Within GW (G0W0@PBE), α-MgH2 (P42/mnm) is found to have a calculated smallest direct gap of 6.642 eV. F4MgZn (I41md) was studied in DFT-PBEsol, where its birefringence (extraordinary less ordinary index) equals 0.020. Within DFT-PBE, orthorhombic CaCl2 (Pnnm) is found to have a volume of 29.0 Å³/atom. When it is measured, the volume is 28.09 Å³/atom (diffraction). hexagonal La2O3 (+2.4% biaxial (0001) strain at constant perpendicular cell length) was studied in DFT-PBEsol, where its mean distance to the nearest neighbour equals 2.466 Å, its shortest distance from O to its first shell of neighbours equals 2.395 Å and its longest distance from O to its first shell of neighbours equals 2.750 Å. zircon-type LuO4V was studied in DFT-r2SCAN (remark: doubtful), where its hole mass (harmonic mean over directions) equals 6.865 m_e. Hg2La (P6/mmm) was studied in WC, where its density of states within about 0.2 eV of the Fermi level equals 0.690 states/eV per atom and its mean Fermi velocity equals 5.522 10⁵ m/s. Within DFT-PBEsol, Li2CAs2 (I4/mmm) (remark: doubtful) is found to have a mean electronic relative permittivity of 12.55 and a long-wavelength refractive index (mean over directions) of 3.543. CaF8Sr3 (Pm-3m) was studied in DFT (LDA), where its energy of mixing from CaF2 and SrF2 in the Fm-3m structure equals 11.19 meV/atom. Within DFT-r2SCAN, GeHf2 (I4/mcm) ((001)-plane biaxial strain: +1.2%) is found to have a volume of 19.5 Å³/atom. AlN2Sc (R-3m) ((0001)-plane biaxial strain: +1.6%) was studied in GW (G0W0@PBE), where its calculated smallest direct gap equals 3.781 eV. Within DFT-PBE, iron pyrite (FeS2) (under an applied pressure of 20 GPa) is found to have a calculated smallest direct gap of 0.380 eV. Within DFT-PBEsol, hcp K is found to have a density of 0.914 g/cm³, a mean distance to the nearest neighbour of 4.610 Å, a lattice constant a of 4.610 Å, a lattice constant c of 7.720 Å and a shortest distance from K to another atom of 4.610 Å. Measurements on K (bcc, Im-3m) find a density of 0.86 g/cm³. fcc Al was studied in DFT-PBEsol, where its electrons' mean free path at 300 K equals 23.11 nm. LaNi2Si2 (I4/mmm) was studied in PW91, where its density of states within about 0.2 eV of the Fermi level equals 0.763 states/eV per atom. wurtzite ZnS (P63mc) (-3% biaxial strain in the (11-20) plane) was studied in DFT-r2SCAN, where its hole mass (harmonic mean over directions) equals 0.458 m_e. Experimentally, unstrained ZnS (P63mc) has a hole mass of 1.4 m_e (along c, top). AuIn2 (Fm-3m) was studied in optB88-vdW, where its volume equals 25.2 Å³/atom. Experimentally, it has a volume of 22.91 Å³/atom (diffraction).